DFT results

HSE06@PBE run on beta-quartz GeO2 finished: computed direct gap E_g,dir = 4.926 eV [observed: GeO2 (rutile, P42/mnm): band gap = 4.68 eV (10 K, optical absorption)]
DFT (LDA) run on AgMo3 (Cmmm, No. 65) finished: average volume per atom = 15 A^3/atom
DFT-PBE run on InN5Sc4 (C2/m, No. 12), +1.6% uniaxial strain parallel to [001] finished: computed direct gap E_g,dir = 1.356 eV
DFT-PBE run on CsLaTi2Se6 (P-6m2) finished: DOS near E_F (about ±0.2 eV) = 0.364 states/eV per atom
DFT-PBEsol run on GeNiSi (F-43m), on the lattice of PtNiSi finished: DOS near E_F (about ±0.2 eV) = 0.331 states/eV per atom, mean Fermi velocity ⟨v_F⟩ = 7.569 10⁵ m/s, max. atomic spin moment m_s = 0.000 μ_B
DFT-PBE run on S2Se2SnZr, two-dimensional crystal, biaxial strain ε_∥ = +2% (remark: doubtful: the gap is so narrow that the bands may be crossed or inverted) finished: computed direct gap E_g,dir = 0.827 eV
PET-OMat-S (machine-learned potential) run on Ge4SSe4Sn (C2/m, No. 12) finished: average volume per atom = 23 A^3/atom
PET-OMAD-S (machine-learned potential) run on Ge2SiTi3 (P63/mmc, No. 194) finished: compression modulus = 115 GPa
PW91 run on GaP finished: static dielectric constant = 13 [observed: static permittivity = 11.1 (zincblende, 300 K)]
DFT-PBE run on perovskite KO3Ta, -1.5% uniaxial strain parallel to [111] finished: E_strained − E_unstrained = 2.430 meV atom⁻¹, σ (uniaxial, tension positive) = -3.820 GPa
GW (G₀W₀@PBE) run on rock-salt ClLi (Fm-3m, No. 225), -2% biaxial strain parallel to (001) finished: computed direct gap E_g,dir = 9.182 eV [observed: unstrained ClLi (NaCl structure, Fm-3m): band gap = 9.5 eV (approximate value)]
DFT-PBE run on Na2O (Fm-3m), -2.4% uniaxial strain along [111] finished: wavenumber of the lowest-lying optical phonon at the Brillouin zone centre (negative if imaginary) = 233.6 1/cm, mean high-frequency relative permittivity = 3.229, direction-averaged n(0) = 1.797